We ran mBJ on In2 N5 Sc2 Y1 [R3m] (+2.4% (0001) biaxial strain) and found that its theoretical smallest direct gap is 2.213 eV.
We ran GGA-PBEsol on LiPbH3 [Pm-3m] and found that its Hill-averaged Poisson ratio is 0.290, its isotropic aggregate V_P is 3.337 km s⁻¹, its transverse acoustic velocity v_T in polycrystalline form is 1.815 km s⁻¹ and its elastic-constant Debye temperature T_D is 275.6 K.
We ran GGA-PBEsol on ZrTiSi2 [P21/m] (+3% biaxial strain in the (100) plane) and found that its lattice parameter a is 5.057 Å, its lattice parameter b is 3.805 Å, its unit-cell parameter c is 6.935 Å, its crystallographic density D_x is 4.861 g/cc, its average nearest-neighbor distance ⟨d_NN⟩ is 2.561 Å and its shortest center-to-vertex distance in the Zr coordination polyhedron is 2.651 Å.
When I1 Mg1 Sc1 Se2 [I-4m2] is calculated with LDA (remark: without LO-TO splitting), the highest Γ-point phonon frequency is 313 1/cm.
We ran PBE+U on Ge1 O6 Ti2 [C222] (remark: doubtful) and found that its hole conductivity effective mass (directional harmonic mean) is 2.362 mₑ.
When ordered In0.5Ga0.5P [P3m1] (-4.5% (0001) biaxial strain) is calculated with GGA-PBEsol, the volume per atom is 21 Å³ per atom.
When Cl2 Se3 [P21/c] is calculated with LDA (remark: doubtful), the hole conductivity effective mass (directional harmonic mean) is 1.423 mₑ.
We ran HSE on an isolated sheet of In1 S1 Sc1 Te2 and found that its theoretical smallest direct gap is 1.804 eV.
We ran r²SCAN on Ir1 La1 Si3 [I4mm] (-0.75% (110) biaxial strain) (remark: without LO-TO splitting) and found that its highest Γ-point phonon frequency is 388 1/cm.
When B1 C1 Ga1 [P-6m2] is calculated with r²SCAN, the crystallographic density D_x is 4.719 g/cc, the average nearest-neighbor distance ⟨d_NN⟩ is 1.961 Å and the lattice parameter a is 2.730 Å.
When tetragonal perovskite PbTiO3 (-0.8% (001) biaxial strain) is calculated with GGA-PBEsol (remark: without LO-TO splitting), the highest Γ-point phonon frequency is 683 1/cm. Experimentally, unstrained PbTiO3 (tetragonal, P4mm) has a highest zone-centre phonon of 794 cm⁻¹ (single crystal, A1(LO3) mode, Raman).
We ran PET-OMat-S+D3(BJ) (machine-learned potential) on Hf2 S4 Se2 Zr1 [P3m1] and found that its Hill-averaged shear modulus G_H is 28.14 GPa, its aggregate Young's modulus Y (VRH) is 68.74 GPa, its C11 is 129.3 GPa, its C12 is 29.86 GPa, its C13 is 11.04 GPa and its C33 is 51.06 GPa.
When Cd1 O3 Pb1 [Pm-3m] is calculated with MACE-MPA-0 (machine-learned potential), the lowest zone-center optical phonon frequency (negative if imaginary) is -252.6 1/cm.
When Ge1 Mg4 N8 Si2 Sn1 [P1] (+1% uniaxial deformation along [001]) is calculated with GGA-PBEsol, the volume per atom is 12 Å³ per atom.
We ran GGA-PBE on F3 In1 [R-3c] (remark: without LO-TO splitting) and found that its highest Γ-point phonon frequency is 569 1/cm.
We ran optB88-vdW on O6 Pb2 Sn1 Ti1 [I4/mmm] and found that its volume per atom is 13 Å³ per atom.
We ran PBE+D3(BJ) on ordered Sn0.375Ge0.375Si0.25 [Pmm2] (+1% uniaxial deformation along [010]) and found that its ΔE vs. the undeformed cell is 0.794 meV per atom and its σ_uniaxial (tensile > 0) is 0.937 GPa.
When Cu2 O1 Se1 [R-3m] is calculated with GGA-PBE, the density of states N(E) averaged over approximately E_F ± 0.2 eV is 0.454 states/eV per atom and the avg. Fermi velocity v_F is 5.157 10⁵ m/s.
We ran rev-vdW-DF2 on MoSeTe [P-6m2] (+3.6% biaxial strain in the (0001) plane, other dimensions held) and found that its theoretical smallest direct gap is 0.292 eV.
When MgSnO2 [Pmm2] (Pmm2 order with 67% unlike pairs) is calculated with LDA, the theoretical E_g is 1.3 eV.
When Co1 Fe2 O4 [Fd-3m] (-2% (001) biaxial strain) is calculated with GGA-PBEsol, the crystallographic density D_x is 6.065 g/cc, the average nearest-neighbor distance ⟨d_NN⟩ is 1.893 Å, the shortest center-to-vertex distance in the Co coordination polyhedron is 1.884 Å, the largest Co–ligand distance in the first coordination shell is 1.884 Å and the out-of-plane strain normal to (001) is 2.700 %. Experimentally, unstrained Co1 Fe2 O4 (inverse spinel, Fd-3m) has a density of 5.29 g/cm³ (298 K, X-ray density).
When Ga1 In1 Se1 Te1 [Cm] is calculated with GGA-PBEsol, the density of states N(E) averaged over approximately E_F ± 0.4 eV is 0.404 states/eV per atom.
We ran GGA-PBEsol on Fe3 Ge5 Hf1 Mn3 Si1 [P2] (+0.8% (100) biaxial strain) and found that its lattice parameter a is 4.934 Å, its lattice parameter b is 8.023 Å, its unit-cell parameter c is 5.000 Å, its crystallographic density D_x is 8.723 g/cc, its average nearest-neighbor distance ⟨d_NN⟩ is 2.491 Å and its shortest center-to-vertex distance in the Ge coordination polyhedron is 2.454 Å.
When Ba1 O6 Sr1 Ti2 [P4/mmm] (-1.5% (001) biaxial strain) is calculated with LDA, the lattice parameter a is 5.446 Å, the unit-cell parameter c is 3.942 Å, the crystallographic density D_x is 5.917 g/cc, the average nearest-neighbor distance ⟨d_NN⟩ is 2.094 Å, the shortest center-to-vertex distance in the Sr coordination polyhedron is 2.723 Å and the largest Sr–ligand distance in the first coordination shell is 2.733 Å.
We ran LDA+SOC on WNi [P4/mmm] (+0.8% biaxial strain in the (001) plane) and found that its theoretical E_g is 0.0 eV.
We ran GGA-PBEsol on ordered SnSe0.4Te0.6 [R-3m] (-1.2% uniaxial deformation along [0001]) and found that its volume per atom is 29 Å³ per atom.
When ordered CdS0.5Te0.5 [P3m1] (+3% (0001) biaxial strain) is calculated with B3LYP, the theoretical E_g is 1.2 eV.
When an isolated sheet of Se1 Te1 W1 (uniaxially strained by -0.5% along a shortest lattice vector) is calculated with HSE06@PBE, the theoretical smallest direct gap is 1.858 eV.
We ran PET-OMat-S+D3(BJ) (machine-learned potential) on 3R-CuInO2 (uniaxially strained by -3% along [0001], zero transverse strain) (remark: without LO-TO splitting) and found that its highest Γ-point phonon frequency is 702 1/cm. When unstrained CuInO2 (3-layer polytype, R-3m) is measured, the highest zone-centre phonon is 678 cm⁻¹ (powder, Raman).
We ran GGA-PBE on L21 FeCo2Ge and found that its volume per atom is 12 Å³ per atom.
When γ-Si3N4 [Fd-3m] (under 4 GPa) is calculated with PBE+D4, the volume per atom is 8 Å³ per atom. Experimentally, Si3N4 (P63/m) at ambient pressure has a volume of 10.39 Å³/atom (150 K, diffraction).
We ran r²SCAN on Ge4 N8 Si1 Sn1 [R3m] (-0.5% (0001) biaxial strain) and found that its volume per atom is 10 Å³ per atom.